## Ni<sub>5</sub>InAl<sub>4</sub> intermetallic (P4/mmm)
r2SCAN results
shear modulus: 70 GPa
Young's modulus: 184 GPa

## spinel magnesium gallium oxide (Fd-3m), neutral Ga-site vacancy, in the gallium-rich limit
r2SCAN results
formation energy: 10.2 eV

## Ba<sub>2</sub>ZrS<sub>4</sub> (barium zirconium sulfide) (I4/mmm)
r²SCAN+rVV10 results
volume: 28 Å³ per atom

## Ba<sub>5</sub>Nb<sub>4</sub>O<sub>15</sub> (barium niobium oxide) (P-3m1)
HSE06 results
formation energy: -3.0 eV per atom

## Eu<sub>3</sub>CdO (europium cadmium oxide) (Pm-3m)
r2SCAN results
elongation of the equilibrium shape: 1
flatness of the equilibrium shape: 1
share of the equilibrium shape on its main form of face: 46 %
mean surface energy of the equilibrium shape: 0.674 J/m²
formation energy of a 5 nm particle: -1.232 eV per atom
sphericity of the equilibrium shape: 0.95

## monoclinic ferric orthophosphate
HSE06 results
calculated least direct gap: 4.21 eV
density: 2.97 g/cm³
energy above competing phases: 12 meV/atom
measured: density 3.049 g/cm³ (γ, crystal structure)

## Ni3Sn4 (C2/m)
r2SCAN results
shear modulus: 55 GPa
Young's modulus: 143 GPa
measured: shear modulus 50 GPa (293 K, from Young's modulus and Poisson's ratio measured in compression), Young's modulus 133.3 GPa (298 K)

## Ba<sub>3</sub>In<sub>2</sub>O<sub>6</sub> (barium indium oxide) (I4/mmm)
HSE06 results
volume: 17 Å³ per atom
measured: volume 17.33 Å³/atom (diffraction)